Computed values

SrCeO3 [P3m1], -2% biaxial strain in the (0001) plane by PBE -> strain normal to the (0001) plane 2.069 %
monoclinic RbSbO2 [C2/c], on the lattice of CsSbO2 by PBE -> mean electron effective mass 0.89 electron masses
Fe3Co10Pt [P3m1], -2% biaxial strain in the (0001) plane by PBEsol -> strain normal to the (0001) plane 1.141 %
monoclinic ordered CdS0.25Se0.5Te0.25 [Cm] by PBE -> mean electron effective mass 0.06 electron masses
orthorhombic Ba2BiNbO6 [Pmm2] by SevenNet-0 (machine-learned potential) -> lowest optical phonon at the zone centre (negative if imaginary) -144.0 cm⁻¹
Ge2SSe, sheet by LDA -> theoretical band gap 1.05 eV
trigonal Cu2PbSnTe5 [P3m1] by LDA -> formation energy -0.08 eV per atom
monoclinic Sr4AlNbO8 [C2/m] by HSE06 -> theoretical band gap 3.77 eV
orthorhombic In8N7As [Fmm2] by GFN1-xTB (tight binding) -> elastic Debye temperature 260.4 K
rutile GeO2 [P42/mnm], -1% biaxial strain in the (001) plane by revPBE+D3 -> theoretical band gap 0.88 eV [expt.: unstrained GeO2 (rutile, P42/mnm): band gap = 4.68 eV (10 K, optical absorption)]
rhombohedral LaScO3 [R-3c], on the lattice of LaAlO3 by PBEsol -> theoretical smallest direct gap 4.401 eV [expt.: unstrained LaScO3 (Pnma): band gap = 6.0 eV (onset of optical conductivity)]
hexagonal TiSiC2 [P63mc] by LDA -> hole mass (harmonic mean over directions) 0.691 m_e
trigonal K2AgI3 [P-3m1] by PBEsol (remark: without LO-TO splitting) -> highest zone-center phonon frequency 146 cm⁻¹
tetragonal Sr2RuNbO6 [I4/m], -1.5% biaxial strain in the (001) plane by rSCAN -> net magnetic moment 0.10 μB per atom
rutile SnO2 [P42/mnm], +2.4% biaxial strain in the (110) plane, other dimensions held by SevenNet-l3i5 (machine-learned potential) (remark: without LO-TO splitting) -> highest zone-center phonon frequency 678 cm⁻¹ [expt.: unstrained SnO2 (rutile (cassiterite), P42/mnm): highest zone-centre phonon = 773 cm⁻¹ (Raman)]
ordered W0.5Mo0.5S2, 2D form, on the lattice of WMoSe4 by PBEsol -> ionization potential 5.66 eV